compound, space group, method, average volume per atom [Å³/atom], expt.
HgZn3S2Te2, R3m, PET-OMAD-S+D3(BJ) (machine-learned potential), 23.9, -
Sc3As2S, Immm, LDA, 18.4, -
AlBa2O5Tl, No. 74, MACE-MPA-0 (machine-learned potential), 16.6, -
hexacelsian (Al2BaO8Si2), No. 147, MS0, 14.7, Al2BaO8Si2 (P21/c): volume = 14.35 Å³/atom (diffraction)